Task: estimate the PET-MAD-S 1.6 (machine-learned potential) result for HfZrAg8 (space group C2/m) (remark: without LO-TO splitting).
Answer: highest zone-center phonon frequency 194 cm-1

Q: What does HSE12 give for tetragonal ordered NaBr₀.₅I₀.₅ (space group P4/mmm, no. 123) (P2/m-ordered, unlike-pair fraction 67%) (remark: doubtful: it includes the strain energy of another functional's geometry)?
A: The energy relative to the R-3m order is 10.79 meV/atom.

Task: estimate the SevenNet-0 (machine-learned potential) result for trigonal CaBeNH (space group P3m1, no. 156).
Answer: formation energy -0.69 eV/atom

Task: estimate the DFT (LDA) result for Co3Pt5 (space group Cmmm) (no spin) (remark: doubtful: it includes the strain energy of another functional's geometry).
Answer: energy relative to the ferromagnetic start 152.2 meV per Co atom

Q: What does DFT (LDA) give for K2MnSe2 (space group Ibam) (remark: not the ground state)?
A: The net magnetic moment is 1.00 μB/atom.

Q: What does HLE17 give for trigonal Re₃S₄Se₂ (space group P3m1, no. 156)?
A: The density of states within about 0.2 eV of the Fermi level is 0.919 states/eV per atom.

Q: What does r2SCAN+rVV10 give for hexagonal Ti-Mo compound Ti₅Mo (space group P6/mmm, no. 191)?
A: The density of states within about 0.2 eV of the Fermi level is 1.023 states/eV per atom.

Q: What does BEEF-vdW give for MgAgAlSe3 (space group Cc) (remark: doubtful)?
A: The hole mass (harmonic mean over directions) is 0.736 m_e.

Q: What does DFT (LDA) give for cubic Ba₂PdS (barium palladium sulfide) (space group Fd-3m, no. 227) (remark: doubtful: it includes the strain energy of another functional's geometry)?
A: The formation energy is -1.30 eV/atom.

Task: estimate the DFT (r2SCAN) result for Y3ScPt4Ag4 (space group Cm).
Answer: shortest distance from Y to its first shell of neighbours 2.863 Å and longest distance from Y to its first shell of neighbours 3.259 Å

As measured, In0.75Ga0.25P (P63mc) has a band gap of 1.6 eV (nanostructure, 10 K, photoluminescence assigned to band-to-band emission).
Task: estimate the rSCAN result for In3GaP4 (space group I-42m) (on the lattice of In3GaAs4).
Answer: calculated smallest direct gap 0.558 eV

Task: estimate the DFT-PBEsol result for SrGa2 (space group P6/mmm) (+4.5% uniaxial strain along [1-100], other dimensions held).
Answer: density of states within about 0.2 eV of the Fermi level 0.490 states/eV per atom, mean Fermi velocity 5.126 10⁵ m/s and uniaxial stress, positive in tension 4.704 GPa

Task: estimate the r2SCAN+D3(BJ) result for monoclinic CI₄ (space group C2/c, no. 15).
Answer: volume 38.5 Å³/atom

Q: What does DFT (r2SCAN) give for tetragonal Ti-Nb-Cd compound TiNbCd₈ (space group P4/m, no. 83) (remark: doubtful)?
A: The volume is 20.7 Å³/atom.

Task: estimate the HSE06+D3(BJ) result for Sn4S4SeTe3 (space group P3m1) (-1% biaxial strain in the (0001) plane).
Answer: calculated band gap 0.00 eV

Q: What does DD-PBE0+SOC give for rhombohedral RbK₂Cu₃P₂ (rubidium potassium copper phosphide) (space group R-3m, no. 166)?
A: The calculated smallest direct gap is 2.190 eV.

Task: estimate the EAM (force field) result for monoclinic Co-Ag-Cu compound Co₃Ag₂Cu₂ (space group Cm, no. 8) (at p = 5 GPa).
Answer: volume 12.9 Å³/atom

Q: What does DFT (r2SCAN) give for trigonal Pt-Cu-Al compound PtCu₅Al₄ (space group P3m1, no. 156) (ε_biax = -1.2% in the (0001) plane)?
A: The volume is 13.3 Å³/atom.

Task: estimate the DFT (r2SCAN) result for tetragonal CrCu₂ZnN (chromium copper zinc nitride) (space group P4/mmm, no. 123) (remark: doubtful).
Answer: shear modulus (Hill average) 58.03 GPa, Young's modulus (Hill average) 152.7 GPa, elastic constant C11 233.4 GPa, elastic constant C12 85.51 GPa, elastic constant C13 98.16 GPa and elastic constant C33 212.7 GPa

Task: estimate the DFT-PBEsol result for tetragonal Nb-Mo compound Nb₅Mo₃ (space group P4/mmm, no. 123).
Answer: formation energy -0.11 eV/atom

Q: What does WC give for orthorhombic Mn-Fe-Hg-Al compound Mn₃FeHg₂Al₂ (space group Fmmm, no. 69)?
A: The net magnetic moment is 1.35 μB/atom.

Task: estimate the DFT (r2SCAN) result for tetragonal Co-Ni-Ga compound Co₂NiGa₃ (space group P4/mmm, no. 123) (ε_biax = -0.5% in the (001) plane).
Answer: density of states within about 0.2 eV of the Fermi level 0.434 states/eV per atom, energy relative to the unstrained cell 0.081 meV/atom and mean in-plane stress, positive in tension -0.466 GPa

Task: estimate the hybrid DFT (HSE06) result for PdAu2F5 (space group C2/m).
Answer: calculated band gap 0.00 eV

Task: estimate the DFT-PBEsol result for tetragonal Cs₂HfBr₅I (space group I4mm, no. 107) (ε_biax = +2% in the (110) plane) (remark: doubtful).
Answer: mean electron effective mass 1.41 m_e

Task: estimate the DFT (r2SCAN) result for cubic Ta-W-Ni-Al compound TaWNiAl (space group F-43m, no. 216).
Answer: formation energy -0.02 eV/atom

Task: estimate the HSE06+D3 result for p-chloranil (C₆Cl₄O₂) (ε_biax = -1.5% in the (001) plane) (remark: doubtful).
Answer: mean electron effective mass 4.22 m_e

Q: What does rev-vdW-DF2 give for GeAs2Te4 (space group R3m) (R3m order with 30% unlike pairs)?
A: The volume is 27.9 Å³/atom.

Q: What does DFT (r2SCAN) give for monoclinic Sr₂YScAg₄Zn₄ (space group C2/m, no. 12) (under +2.25% shear between [001] and [010])?
A: The density of states within about 0.4 eV of the Fermi level is 0.708 states/eV per atom, the energy relative to the unstrained cell is 0.669 meV/atom and the shear stress is 0.410 GPa.

Task: estimate the DFT (r2SCAN) result for rhombohedral GeZrO₃ (space group R3m, no. 160).
Answer: elastic Debye temperature 408.3 K

Q: What does optB88-vdW give for orthorhombic Ba₃SrAu₂O (barium strontium gold oxide) (space group Cmmm, no. 65)?
A: The density of states within about 0.4 eV of the Fermi level is 0.706 states/eV per atom.

Task: estimate the hybrid DFT (HSE06) result for K3BBi2 (space group C2/c).
Answer: formation energy -0.09 eV/atom

Task: estimate the hybrid DFT (HSE06) result for orthorhombic Ta-Nb-Ag compound Ta₂Nb₃Ag (space group Cmmm, no. 65).
Answer: volume 17.8 Å³/atom